At the r2SCAN level, the lead hafnium manganese oxide Pb₃HfMn₂O₉ (P3̄m1) shows a net spin moment of 0.0 μB/atom.

At the PBEsol level, intermetallic Hf₅NbCo₄ (P4/mmm) shows a volume per atom of 16 Å^3/atom.

At the r²SCAN+D3(BJ) level, Ga₂SSe₂ (P3̄m1) (remark: doubtful) shows a c-axis length of 9.169 angstrom.

At the PET-OMat-S (machine-learned potential) level, intermetallic Ta₈Cr (I4/mmm) shows a C44 of 35.05 GPa, a νH of 0.403, a vL (polycrystal) of 3.943 km s⁻¹, an isotropic aggregate VS of 1.588 km s⁻¹ and a θD from elastic constants of 205.9 K.

At the HSE06 level, RuAg₂O₂F₄ (C2/m) ((010) in-plane biaxial strain of -3%) shows a theoretical direct band gap of 2.143 eV.

According to optB88-vdW, Sc5BiSe4 (Immm) has a density of states within about 0.2 eV of the Fermi energy of 0.592 states/eV per atom.

According to HSE06, hexagonal Al₄SiC₄ (+2% [0001] uniaxial strain) has a lattice parameter a of 3.262 angstrom, a c-axis length of 22.11 angstrom, a theoretical density of 3.000 g/cc, a mean distance to the closest neighbouring atom of 1.950 angstrom, a minimum distance from Al to its nearest neighbors of 1.915 angstrom and a longest Al–X distance (X = first-shell neighbor) of 2.237 angstrom. Experimentally, unstrained Al4SiC4 (hexagonal, P63mc) has a density of 3.03 g/cm³. Experimentally, unstrained Al4SiC4 (hexagonal, Al/Si disordered on 2a sites, P63mc) has a = 3.275, c = 21.708 Å (300 K, neutron powder diffraction).

According to r2SCAN, the cobalt palladium oxide CoPdO₃ (R3̄) has a theoretical VBM–CBM gap of 0.0 eV.

At the LDA level, Rb4MoS4 (P-43m) (remark: doubtful: it includes the strain energy of another functional's geometry) shows a ΔHf of -0.9 eV/atom.

At the SCAN level, gamma′-NbCo₃ (+1.6% [001] uniaxial strain) shows a density of states within about 0.2 eV of the Fermi energy of 0.704 states/eV per atom and a mean magnitude of the group velocity on the Fermi surface of 3.015 10⁵ m/s.

At the GW (G0W0 from r²SCAN) level, Pb5ZnS3Te3 (P3m1) (on the lattice of Pb5CdS3Te3) shows a strong-absorption edge at α = 10 × 10⁴ cm⁻¹ of 1.730 eV, a reflectance at 589 nm of 49.36 %, a RI at 589 nm of 5.393, an extinction coefficient k at 589 nm of 1.316, a RI at 193 nm of 1.184 and an extinction coefficient k at 193 nm of 1.798.

At the PET-OMat-S (machine-learned potential) level, intermetallic TaMo₃Pt₂Co₂ (Fmm2) shows a volume per atom of 15 Å^3/atom.

According to optB88-vdW, the hafnium zirconium tantalum telluride HfZrTaTe₆ (R3) has a theoretical VBM–CBM gap of 0.0 eV.

At the rev-vdW-DF2 level, the iron oxide FeO₄ (C2/c) (under an applied pressure of 1.5 GPa) shows a median optical transition energy E_med of 1.894 eV.

At the BEEF-vdW level, the tantalum titanium selenide TaTi₂Se₆ (C2/m) ((001) in-plane biaxial strain of -1.2%) shows a volume per atom of 24 Å^3/atom.

According to SevenNet-l3i5 (machine-learned potential), Ba4SiGe3 (Cm) has a G_Hill of 13.91 GPa, a modulus of elasticity (Hill average) of 34.61 GPa, a νH of 0.244, a vL (polycrystal) of 2.905 km s⁻¹, an isotropic aggregate VS of 1.690 km s⁻¹ and a θD from elastic constants of 172.5 K.

At the r2SCAN level, Hf3TiS5Se3 (P3m1) (remark: doubtful: it includes the strain energy of another functional's geometry) shows a ΔHf of -1.7 eV/atom.

According to rSCAN, CsCl-type CoSi has a theoretical VBM–CBM gap of 0.0 eV.

According to r2SCAN, Sr4Ag3Sn (Pmm2) (+3% biaxial strain in the (001) plane, other dimensions held) has a density of states within about 0.2 eV of the Fermi energy of 0.701 states/eV per atom and an average in-plane stress (σxx + σyy)/2 (tensile > 0) of 1.868 GPa.

At the rSCAN level, In₃GaTe₂S₂ (F222) (remark: doubtful: it includes the strain energy of another functional's geometry) shows a ΔHf of -0.4 eV/atom.

According to GFN1-xTB (tight binding), wurtzite InN (P63mc) (+1.12% shear strain between [1-100] and [11-20]) has an elastic strain energy of 0.210 meV atom⁻¹ and a shear stress of 0.342 GPa.

At the GW (G0W0 from PBEsol) level, Sb₂OS₂ (C2/m) shows a theoretical direct band gap of 1.827 eV.

At the EAM (force field) level, WCo (Pm-3m) (remark: not the ground state) shows a vL (polycrystal) of 5.127 km s⁻¹, an isotropic aggregate VS of 2.521 km s⁻¹ and a θD from elastic constants of 351.7 K.

According to PBEsol+DMFT, the vanadium niobium oxide V₂Nb₂O₇ (C2/m) has a largest local d moment surviving at long times in the paramagnet of 2.924 μB and a largest instantaneous d-electron local moment of 3.004 μB.